[HSE06 hybrid DFT] ordered Al₀.₇₅In₁.₂₅O₃ (Imm2): density = 6.046 g/cm³, mean distance to the nearest neighbour = 1.979 Å, lattice constant a = 3.244 Å, lattice constant b = 24.25 Å, lattice constant c = 5.914 Å, mean distance from Al to its 5 nearest neighbours = 1.975 Å
[r2SCAN meta-GGA] W4Ta7Mo5 (P-43m): density = 15.49 g/cm³, mean distance to the nearest neighbour = 2.775 Å, lattice constant a = 6.432 Å, mean distance from Mo to its 8 nearest neighbours = 2.782 Å, mean distance from Ta to its 8 nearest neighbours = 2.788 Å
[DFT (PBEsol)] AgAlLiSe₄Sr (C2): density = 4.802 g/cm³, mean distance to the nearest neighbour = 2.543 Å, mean distance from Ag to its 5 nearest neighbours = 2.843 Å, mean distance from Li to its 5 nearest neighbours = 2.842 Å
[HSE06 hybrid DFT] ordered Cs₀.₅Rb₁.₅CdSnTe₄ (P222): density = 5.034 g/cm³, mean distance to the nearest neighbour = 3.032 Å, lattice constant a = 7.516 Å, lattice constant b = 9.049 Å, lattice constant c = 9.081 Å, mean distance from Rb to its 10 nearest neighbours = 3.842 Å
[r2SCAN meta-GGA] Al₂Co₄ScZr (P4/mmm): density = 6.479 g/cm³, mean distance to the nearest neighbour = 2.554 Å, lattice constant a = 6.014 Å, lattice constant c = 6.036 Å, mean distance from Zr to its 8 nearest neighbours = 2.678 Å, mean distance from Sc to its 8 nearest neighbours = 2.646 Å
[r2SCAN meta-GGA] Ca₆S₄SeTe (C2): density = 3.154 g/cm³, mean distance to the nearest neighbour = 2.851 Å, lattice constant a = 7.192 Å, lattice constant b = 12.45 Å, lattice constant c = 7.172 Å, β of the conventional cell = 109.4 °
[HSE06 hybrid DFT] CsK3Ac4Cl16 (R-3m): density = 3.676 g/cm³, mean distance to the nearest neighbour = 3.030 Å, lattice constant a = 10.36 Å, lattice constant c = 25.15 Å, mean distance from K to its 8 nearest neighbours = 3.292 Å, mean distance from Cs to its 8 nearest neighbours = 3.425 Å
[r2SCAN meta-GGA] Co₂Cr₂Ta₃V (I4mm): density = 12.34 g/cm³, mean distance to the nearest neighbour = 2.580 Å, lattice constant a = 4.297 Å, lattice constant c = 11.89 Å, mean distance from Ta to its 14 nearest neighbours = 2.791 Å, mean distance from V to its 14 nearest neighbours = 2.772 Å
[DFT (PBEsol)] Mn3FePt2Al6 (I4mm): density = 8.406 g/cm³, mean distance to the nearest neighbour = 2.510 Å, lattice constant a = 4.193 Å, lattice constant c = 17.37 Å, mean distance from Fe to its 14 nearest neighbours = 2.678 Å, mean distance from Mn to its 14 nearest neighbours = 2.690 Å
[r2SCAN meta-GGA] CaMgLa4Se5S (Pm): density = 5.487 g/cm³, mean distance to the nearest neighbour = 2.893 Å, lattice constant a = 7.254 Å, lattice constant b = 4.184 Å, lattice constant c = 10.44 Å, β of the conventional cell = 90.21 °
[r2SCAN meta-GGA] BiLa₂Sb₃Y₂ (I4/mmm): density = 6.456 g/cm³, mean distance to the nearest neighbour = 3.194 Å, lattice constant a = 6.428 Å, lattice constant c = 12.82 Å, mean distance from La to its 6 nearest neighbours = 3.211 Å, mean distance from Y to its 6 nearest neighbours = 3.211 Å
[HSE06 hybrid DFT] ordered KInAs₀.₇₅P₀.₂₅ (P1): density = 3.913 g/cm³, mean distance to the nearest neighbour = 2.889 Å, lattice constant a = 5.952 Å, lattice constant b = 8.524 Å, lattice constant c = 8.965 Å, mean distance from P to its 3 nearest neighbours = 2.658 Å
[HSE06 hybrid DFT] CdHg₄Se₂Te₄Zn (C2): density = 7.210 g/cm³, mean distance to the nearest neighbour = 2.592 Å, lattice constant a = 21.11 Å, lattice constant b = 4.965 Å, lattice constant c = 7.495 Å, β of the conventional cell = 104.9 °
[DFT (PBEsol)] ordered CsZn₀.₅Cd₀.₅As (P4̄m2): density = 5.627 g/cm³, mean distance to the nearest neighbour = 2.977 Å, mean distance from Cd to its 4 nearest neighbours = 2.709 Å, mean distance from Zn to its 4 nearest neighbours = 2.709 Å
[HSE06 hybrid DFT] B₂C₂Ca (I4/mcm): density = 2.686 g/cm³, mean distance to the nearest neighbour = 1.766 Å, lattice constant a = 5.338 Å, lattice constant c = 7.439 Å, mean distance from Ca to its 16 nearest neighbours = 2.758 Å; vs lab value: a = 5.373, c = 7.415 Å (X-ray powder diffraction)
[r2SCAN meta-GGA] vanadium(II) selenide (Pnma): density = 6.765 g/cm³, mean distance to the nearest neighbour = 2.447 Å, lattice constant a = 6.356 Å, lattice constant b = 3.367 Å, lattice constant c = 5.960 Å, mean distance from Se to its 6 nearest neighbours = 2.587 Å
[r2SCAN meta-GGA] AlCo₂Mg (I4/mmm): density = 5.796 g/cm³, mean distance to the nearest neighbour = 2.506 Å, mean distance from Al to its 8 nearest neighbours = 2.506 Å
[HSE06+D3] ordered SbSe₁.₅S₀.₅ (Cm): density = 5.282 g/cm³, mean distance to the nearest neighbour = 2.456 Å, lattice constant a = 16.05 Å, lattice constant b = 4.009 Å, lattice constant c = 12.22 Å, β of the conventional cell = 125.0 °
[r2SCAN meta-GGA] ZrSeS (Imma): density = 4.438 g/cm³, mean distance to the nearest neighbour = 2.614 Å, lattice constant a = 7.462 Å, lattice constant b = 7.656 Å, lattice constant c = 10.60 Å, mean distance from S to its 3 nearest neighbours = 2.574 Å
[r2SCAN meta-GGA] MgO₅SrZn₃ (Cm): density = 5.645 g/cm³, mean distance to the nearest neighbour = 2.116 Å, lattice constant a = 10.07 Å, lattice constant b = 3.096 Å, lattice constant c = 8.114 Å, β of the conventional cell = 115.5 °
[r2SCAN meta-GGA] AsBiHf₂Sc₂ (Imma): density = 9.208 g/cm³, mean distance to the nearest neighbour = 2.885 Å, lattice constant a = 5.834 Å, lattice constant b = 5.863 Å, lattice constant c = 15.41 Å, mean distance from Bi to its 9 nearest neighbours = 2.993 Å
[r2SCAN+rVV10] ordered MoBr₃.₅Cl₀.₅ (Cm): density = 4.894 g/cm³, mean distance to the nearest neighbour = 2.474 Å, lattice constant a = 12.11 Å, lattice constant b = 6.876 Å, lattice constant c = 8.594 Å, β of the conventional cell = 131.7 °
[HSE06 hybrid DFT] RbK2Br3 (P1): density = 2.863 g/cm³, mean distance to the nearest neighbour = 3.336 Å, lattice constant a = 8.108 Å, lattice constant b = 8.111 Å, lattice constant c = 8.653 Å, mean distance from Rb to its 6 nearest neighbours = 3.432 Å
[r2SCAN meta-GGA] ordered PdGeSe₀.₇₅S₀.₂₅ (P1): density = 7.416 g/cm³, mean distance to the nearest neighbour = 2.436 Å, lattice constant a = 5.997 Å, lattice constant b = 6.028 Å, lattice constant c = 6.103 Å, mean distance from S to its 4 nearest neighbours = 2.493 Å